DFT results

Task: estimate the PET-OMat-S (machine-learned potential) result for Y2Au2SnGe (P3m1, #156) (SL with (m, n) = (2, 2)).
Answer: formation energy per atom -0.8 eV per atom

Task: estimate the LDA (VWN) result for hcp Mg (P63/mmc).
Answer: electronic density of states near the Fermi level (within about 0.4 eV) 0.413 states/eV per atom

Q: What does MACE-MPA-0 (machine-learned potential) give for Ti4GaSn (P-3m1, #164) (SL with (m, n) = (2, 2))?
A: The bulk elastic modulus is 134 GPa.

Task: estimate the MS2 result for a sheet of TaSe2 (two layers, turned 180°, Se over Ta).
Answer: work function 5.6 eV

Task: estimate the BLYP result for CuIr (P4/mmm, #123) (SL with (m, n) = (1, 1)) (remark: doubtful: it includes the strain energy of another functional's geometry).
Answer: formation energy per atom 0.3 eV per atom

Task: estimate the rev-vdW-DF2 result for a 2D slab of PbSb2Te4 (untwisted bilayer, Te over a subsurface Te site of the other layer).
Answer: cell length a 4.375 Å, average nearest-neighbor distance 3.102 Å, vertical distance between the top and bottom atoms 25.21 Å and distance between the centres of the two layers 13.97 Å

Q: What does PET-OMat-S+D3(BJ) (machine-learned potential) give for a 2D slab of Bi2SSe2 (parallel bilayer, Se-on-S stacking)?
A: The interlayer binding energy of the bilayer is 0.330 J m-2.

Task: estimate the PBEsol0 result for Cs2V2I3Br3 (P-6m2, #187) (SL with (m, n) = (1, 1)).
Answer: theoretical energy band gap 4.0 eV

Task: estimate the PBE result for TaO2F (P4/mmm) (remark: doubtful).
Answer: average electron effective mass 0.52 m₀

Task: estimate the RPBE result for hexagonal nickel selenide.
Answer: mean atomic volume 16 Å3/atom
When it is measured, the volume is 15.55 Å³/atom (diffraction).

Task: estimate the r2SCAN result for TaNbN2 (Pmm2, #25).
Answer: cell length a 2.883 Å, lattice parameter b 2.947 Å, c-axis length 5.104 Å, mass density 11.56 g/cm3, average nearest-neighbor distance 2.220 Å and average nearest-neighbor distance around N (CN = 6) 2.230 Å

Q: What does LDA+SOC give for a 2D slab of zirconium disulfide (180°-twisted bilayer, S-on-S stacking)?
A: The ionization potential (IP) is 6.5 eV.

Task: estimate the LDA result for magnesium germanium arsenide (I-42d, #122).
Answer: theoretical energy band gap 0.6 eV

Q: What does r2SCAN give for SnGeSTe (P4mm, #99) (remark: doubtful: it includes the strain energy of another functional's geometry)?
A: The formation energy per atom is -0.2 eV per atom.

Task: estimate the PET-OMAD-S (machine-learned potential) result for PbCdSeS (R3m, #160).
Answer: VRH shear modulus G 24.60 GPa, modulus of elasticity (Hill average) 65.26 GPa, elastic stiffness c11 92.85 GPa, elastic stiffness c12 47.73 GPa, elastic stiffness c13 47.66 GPa and elastic stiffness c33 91.37 GPa

Q: What does LDA (VWN) give for a 2D slab of ScSbTe3?
A: The theoretical smallest valence-to-conduction band gap at the same k-point is 1.065 eV.

Q: What does PET-OMat-S+D3(BJ) (machine-learned potential) give for SrCaH4 (P4/nmm, #129) (SL with (m, n) = (2, 2))?
A: The formation energy per atom is -0.6 eV per atom.

Q: What does HSE06 give for a sheet of MoS2 (two layers, turned 180°, S over Mo)?
A: The theoretical smallest valence-to-conduction band gap at the same k-point is 2.363 eV.

Q: What does SevenNet-l3i5 (machine-learned potential) give for TaWMo2As4 (Pmm2)?
A: The mean atomic volume is 17 Å3/atom.

Q: What does MS2 give for Li2HfV (Pmmm, #47) (remark: doubtful: it includes the strain energy of another functional's geometry)?
A: The formation energy per atom is 0.4 eV per atom.

Task: estimate the PET-OMat-S (machine-learned potential) result for ZrNbN2 (P-6m2).
Answer: formation energy per atom -1.4 eV per atom

Q: What does PBE+D3(BJ) give for a 2D slab of indium monoselenide?
A: The ionization potential (IP) is 6.0 eV.

Task: estimate the PET-OMat-S (machine-learned potential) result for silicon diselenide (I-42d, #122).
Answer: mean atomic volume 28 Å3/atom
Measurements on SiSe2 (Ibam) find a volume of 28.25 Å³/atom (diffraction).

Task: estimate the PW91 result for TiCo2Al (P4/mmm).
Answer: electronic density of states near the Fermi level (within about 0.4 eV) 0.571 states/eV per atom, spin polarisation near the Fermi level 34.35 % and largest local magnetic moment (spin contribution) 0.540 μB
Measurements on TiCo2Al (Fm-3m) find an ordered moment of 0.35 μB (for Co).

Task: estimate the PBEsol result for InSn (P3m1, #156) (SL with (m, n) = (4, 4)).
Answer: mean atomic volume 26 Å3/atom

Task: estimate the PBE+D3(BJ) result for a 2D slab of indium(III) telluride (parallel bilayer, Te-on-In stacking).
Answer: electronic density of states near the Fermi level (within about 0.2 eV) 0.526 states/eV per atom and interlayer binding energy of the bilayer 0.357 J m-2

Q: What does PBEsol give for Pb2CSi (R3m, #160)?
A: The electronic density of states near the Fermi level (within about 0.4 eV) is 0.232 states/eV per atom.

Task: estimate the WC result for a 2D slab of vanadium ditelluride (bilayer, parallel stacking, Te over Te).
Answer: largest local magnetic moment (spin contribution) 0.983 μB

Q: What does PET-OMat-S (machine-learned potential) give for cubic cesium lead chloride (Pm-3m, #221)?
A: The mean atomic volume is 38 Å3/atom.
As measured, CsPbCl3 (Pm-3m) has a volume of 35.22 Å³/atom (diffraction).

Q: What does MACE-MPA-0 (machine-learned potential) give for Y2TaNbO8 (P1) (1 + 1 superlattice)?
A: The formation energy per atom is -3.3 eV per atom.

Task: estimate the PBEsol result for Ti2TaVMo2 (Pmma) (2 + 2 superlattice).
Answer: formation energy per atom 0.1 eV per atom

Q: What does PET-MAD-S 1.6 (machine-learned potential) give for fcc La (Fm-3m)?
A: The mean atomic volume is 36 Å3/atom.
Measurements on it find a volume of 37.13 Å³/atom (diffraction).